DFT results

When In$_{8}$Te$_{3}$Se$_{3}$S$_{2}$ [No. 156] is calculated with r²SCAN+D4 (remark: doubtful: it includes the strain energy of another functional's geometry), the formation energy is -0.6 eV per atom.

We ran PBE on TaNbAl6 [C2] (remark: doubtful: it includes the strain energy of another functional's geometry) and found that its formation energy is -0.4 eV per atom.

When SiCO$_{4}$ [No. 3] is calculated with PBEsol, the formation energy is -1.9 eV per atom.

When Ge$_{2}$In$_{2}$O$_{5}$ [No. 164] is calculated with r²SCAN+rVV10, the formation energy is -1.2 eV per atom.

We ran PET-MAD-S 1.6 (machine-learned potential) on ScAgC2 [P4/nmm] and found that its formation energy is 0.1 eV per atom.

When calcium carbonate (CaCO$_{3}$) [No. 40] is calculated with LDA (remark: doubtful: it includes the strain energy of another functional's geometry), the formation energy is -2.5 eV per atom. When CaCO3 (limestone (calcite), R-3c) is measured, the formation enthalpy is -1206.9 kJ/mol (298.15 K).

We ran LAK on Hf$_{2}$TiVO$_{8}$ [No. 10] (remark: doubtful: it includes the strain energy of another functional's geometry) and found that its formation energy is -3.5 eV per atom.

When HfSn$_{2}$SiO$_{8}$ [No. 156] is calculated with PBEsol, the formation energy is -2.1 eV per atom.

We ran PBEsol on RbScOSe [No. 25] and found that its formation energy is -1.9 eV per atom.

When Sr$_{5}$V$_{3}$Mn$_{2}$O$_{15}$ [No. 164] is calculated with PBE+U, the formation energy is -2.7 eV per atom.

When KLiNb2O6 [R3m] (R3m order with 20% unlike pairs) is calculated with SevenNet-l3i5 (machine-learned potential), the formation energy is -2.1 eV per atom.

When Cs$_{2}$NiO$_{2}$ [No. 139] is calculated with PBEsol, the formation energy is -1.2 eV per atom.

We ran PBEsol on Hg2Zn2S3Se [P3m1] and found that its formation energy is -0.4 eV per atom.

When RuCo2Si6 [P-3m1] is calculated with PBE, the formation energy is -0.4 eV per atom.

We ran WC on Hf3ZrO8 [Cmmm] (remark: doubtful: it includes the strain energy of another functional's geometry) and found that its formation energy is -3.6 eV per atom.

When ordered Sn$_{0.4}$Si$_{0.6}$C [No. 156] is calculated with PET-OMat-S (machine-learned potential), the formation energy is 0.3 eV per atom.

When Cu$_{6}$AsPO$_{8}$ [No. 195] is calculated with vdW-DF, the formation energy is -0.9 eV per atom.

We ran PBE on RuNiSi$_{4}$ [No. 166] (remark: doubtful: it includes the strain energy of another functional's geometry) and found that its formation energy is -0.3 eV per atom.

When Ag$_{3}$Sb [No. 59] is calculated with r2SCAN (remark: doubtful: it includes the strain energy of another functional's geometry), the formation energy is 0.1 eV per atom. Experimentally, it has a formation enthalpy of -0.5199 kJ/mol (powder).

We ran SevenNet-l3i5 (machine-learned potential) on NaBiF2Br2 [P4mm] and found that its formation energy is -1.8 eV per atom.

When Na2Co2SeO6 [C2/m] is calculated with PBE+U, the formation energy is -1.5 eV per atom.

When lutetium manganite (LuMnO$_{3}$) [No. 185] is calculated with PBE+U, the formation energy is -3.1 eV per atom.

We ran SevenNet-0 (machine-learned potential) on rock-salt gallium antimonide and found that its formation energy is 0.0 eV per atom. When GaSb (F-43m) is measured, the formation enthalpy is -0.215 eV/atom (298 K).

We ran PBE+D4 on Al$_{3}$PAs$_{2}$ [No. 44] (remark: doubtful: it includes the strain energy of another functional's geometry) and found that its formation energy is -0.5 eV per atom.

We ran r2SCAN on CsAsCl4 [Cmmm] and found that its formation energy is -1.2 eV per atom.

When SnMoSe$_{4}$ [No. 156] is calculated with rev-vdW-DF2, the formation energy is -0.3 eV per atom.

When PbZnS$_{2}$ [No. 156] is calculated with PBEsol, the formation energy is -0.5 eV per atom.

When ditantalum nitride (Ta$_{2}$N) [No. 141] is calculated with LDA, the formation energy is -1.1 eV per atom. Measurements on Ta2N (phase not stated) find a formation enthalpy of -270.9 kJ/mol (298 K).

We ran PBE+D3 on ordered K$_{0.5}$Li$_{0.5}$S [No. 156] (remark: doubtful: it includes the strain energy of another functional's geometry) and found that its formation energy is -0.9 eV per atom.

We ran PBEsol on vanadium pentoxide (V$_{2}$O$_{5}$) [No. 139] and found that its formation energy is -2.1 eV per atom. Measurements on V2O5 (Pmmn) find a formation enthalpy of -370.6 kcal/mol (298.15 K).

We ran LDA on ZrTiSiN [No. 160] and found that its formation energy is -1.3 eV per atom.

We ran PET-OMAD-S (machine-learned potential) on TaWAs$_{4}$ [No. 65] and found that its formation energy is 0.0 eV per atom.